Calculated properties

According to optB88-vdW, hexagonal-diamond Ge (P63/mmc) (-2% strain applied along the [1-100] axis) (remark: without LO-TO splitting) has a top optical phonon of 278 cm-1. As measured, unstrained Ge (4-layer polytype, P63/mmc) has a highest zone-centre phonon of 299 cm⁻¹ (powder, Raman).
At the DFT (PBEsol) level, Au2ThNa2Te4 (C2/m) (remark: without LO-TO splitting) shows a top optical phonon of 166 cm-1.
At the MACE-MPA-0 (machine-learned potential) level, Li5PO (P4/mmm) (remark: without LO-TO splitting) shows a top optical phonon of 543 cm-1.
According to r2SCAN meta-GGA, Co5As (Cmmm) (remark: doubtful; without LO-TO splitting) has a top optical phonon of 272 cm-1.
At the HSE06 hybrid DFT level, TaPdAl (I4mm) (remark: without LO-TO splitting) shows a top optical phonon of 345 cm-1.
At the r2SCAN meta-GGA level, CrB-type WB (-0.5% strain applied along the [001] axis) (remark: without LO-TO splitting) shows a top optical phonon of 687 cm-1.
At the PET-OMat-S (machine-learned potential) level, InGa3PSb3 (P3m1) (remark: without LO-TO splitting) shows a top optical phonon of 317 cm-1.
At the MACE-MPA-0 (machine-learned potential) level, BiIrLaO6 (P312) (remark: without LO-TO splitting) shows a top optical phonon of 589 cm-1.
According to SevenNet-0 (machine-learned potential), K2BiO3F (I4mm) (remark: without LO-TO splitting) has a top optical phonon of 538 cm-1.
According to GFN1-xTB (tight binding), GaInAsP (P-4m2) (+1.5% strain applied along the [001] axis) (remark: without LO-TO splitting) has a top optical phonon of 348 cm-1.
At the r2SCAN meta-GGA level, Hf2Mg2AsP3 (Pm) (remark: without LO-TO splitting) shows a top optical phonon of 332 cm-1.
According to EAM (force field), WPd4 (R-3m) (remark: without LO-TO splitting) has a top optical phonon of 198 cm-1.